Computed values

According to r2SCAN + SOC, electrons in ZrSe2S (P21/m) (remark: The undoped crystal's own electrons and holes change the coefficient by 10 μV/K or more up to 10¹⁹ per cm³ at 900 K, and the second set's often at heavier doping and lower temperature too. Those values hang on the gap, and on giving electrons and holes the same relaxation time. r2SCAN usually makes a gap too narrow. HSE06 gives these bands a gap of 1.25 eV) has an absolute Seebeck coefficient S(T = 900 K) at doping level N = 1e+18 cm⁻³ of -429 μV K⁻¹, an absolute Seebeck coefficient S(T = 900 K) at doping level N = 1e+19 cm⁻³ of -464 μV K⁻¹, an absolute Seebeck coefficient S(T = 900 K) at doping level N = 1e+20 cm⁻³ of -293 μV K⁻¹ and an absolute Seebeck coefficient S(T = 900 K) at doping level N = 1e+21 cm⁻³ of -125 μV K⁻¹.
At the r2SCAN + SOC level, Ca3GeN3 (R-3) (remark: The undoped crystal's own electrons and holes change the coefficient by 10 μV/K or more up to 10¹⁸ per cm³ at 600 K and up to 10¹⁹ at 900 K, and the second set's often at heavier doping and lower temperature too. Those values, of which some even have their sign reversed, hang on the gap, and on giving electrons and holes the same relaxation time. r2SCAN usually makes a gap too narrow. HSE06 gives these bands a gap of 1.26 eV) shows an intrinsic Seebeck coefficient at 600 K with DOS scattering of -624 μV K⁻¹ and an intrinsic Seebeck coefficient at 900 K with DOS scattering of -435 μV K⁻¹.
At the DFT-r2SCAN level, TlNi2S2 (I4/mmm) shows a high-frequency edge of the phonon DOS of 314 cm^-1, a mean vibrational frequency of 161 cm^-1, a Debye temp. (from avg. phonon frequency) of 308 K, a width of the widest forbidden frequency range between phonon bands of 61 cm^-1, a vibrational zero-point energy of 29.9 meV/atom and a specific heat at constant volume at 298 K of 0.303 J g⁻¹ K⁻¹. As measured, it has a Debye temperature of 197 K (ThCr2Si2-type tetragonal, single crystal, calorimetric, specific heat at 1 T).
According to DFT-HSE06, Y2VO4(PO4) (I-4m2, #119) has an electronic contribution to the dielectric constant of 3.40, a RI of 1.84, a birefringence of 0.153, a below-bandgap Fresnel reflectance of 0.088 and an electronic polarizability α_e of 16.1 Å³ per formula unit.
At the DFT-r2SCAN level, YCuW2O8 (P2/c) shows a high-frequency edge of the phonon DOS of 889 cm^-1, a highest longitudinal-optic mode frequency at the Brillouin zone centre of 889 cm^-1, a mean vibrational frequency of 361 cm^-1, a Debye temp. (from avg. phonon frequency) of 693 K, a width of the widest forbidden frequency range between phonon bands of 10 cm^-1 and a vibrational zero-point energy of 67.2 meV/atom.
At the DFT-r2SCAN level, MgTi2O2(PO4)2 (P21/c) shows a ΔE_f of -2.93 eV/atom.
According to DFT-r2SCAN, BaPr2ZnO5 (I4/mcm, #140) has a Zn–O nearest-neighbor distance of 1.95 Å, a Pr–O nearest-neighbor distance of 2.34 Å and a Ba–O nearest-neighbor distance of 2.90 Å.
At the DFT-HSE06 level, CaAlO(BO3) (Ccc2) shows an electronic contribution to the dielectric constant of 2.47, a RI of 1.57, a birefringence of 0.046, a below-bandgap Fresnel reflectance of 0.050 and an electronic polarizability α_e of 7.11 Å³ per formula unit.